DFT results

r2SCAN run on K2NaFeO3 (Cmme) finished: bulk elastic modulus = 60 GPa
HSE06, as a correction to r2SCAN+rVV10 run on Sn4(CO3)I6·H2O (110) surface (P21/m) finished: ionisation potential at the HSE06 level = 5.91 eV
r2SCAN run on Ti6Mn5Al (103) surface (Immm) finished: surface energy = 1.75 J m-2
r2SCAN run on NaYIrO4 (Pnma) finished: maximum local magnetic moment = 0.50 Bohr magnetons, net magnetization = 0.00 T, ferromagnetic stabilization energy relative to the lowest competing magnetic order = -6 meV per magnetic atom
r2SCAN+U run on Li2FeScO4 (Imma) finished: maximum local magnetic moment = 4.00 Bohr magnetons, net magnetization = 0.00 T, ferromagnetic stabilization energy relative to the lowest competing magnetic order = -6 meV per magnetic atom
HSE06 run on Mg2VO3 (I4/mmm) finished: E_form = -2.69 eV per atom
HSE06 run on KAgSe (P4/nmm) finished: mean atomic volume = 26.5 Å3/atom [observed: volume = 25.84 Å³/atom (diffraction)]
r2SCAN, from the Fermi surface run on UCoGa (P-62m) finished: mean plasma energy ħω_p = 2.55 eV
HSEsol run on In7V8WO32 (C2/m) finished: mean atomic volume = 13.2 Å3/atom
r2SCAN run on Li2Sr2Ni15 (R-3m) finished: maximum local magnetic moment = 0.67 Bohr magnetons, net magnetization = 0.38 T, absolute spin polarisation at the Fermi level = 70 %, ferromagnetic stabilization energy relative to the lowest competing magnetic order = 30 meV per magnetic atom
r2SCAN run on B2AsP (I-42d) finished: G = 155 GPa, elastic modulus = 349 GPa
derived from the study of a defect (r2SCAN, against HSE06's band edges), and from the study of self-trapping (r2SCAN, with the carrier's self-interaction removed) run on Ca3Ta2O8 (I41/a), H interstitial finished: reaction energy for replacement of a hole by a proton = -1.38 eV
r2SCAN run on CuZn2InSe4 (I-4) finished: calculated smallest direct band-gap energy E_g,dir = 0.66 eV
r2SCAN+rVV10 run on Ca2Rh (Fm-3m) finished: mean atomic volume = 26.7 Å3/atom
HSE06, as a correction to r2SCAN run on Y2CS (R-3m), (10-14) surface, atoms: as cut finished: ionisation potential at the HSE06 level = 3.71 eV, HSE06 electron affinity = 3.26 eV
r2SCAN run on Ba3Ta4O12 (Im-3m) finished: G = 121 GPa, elastic modulus = 302 GPa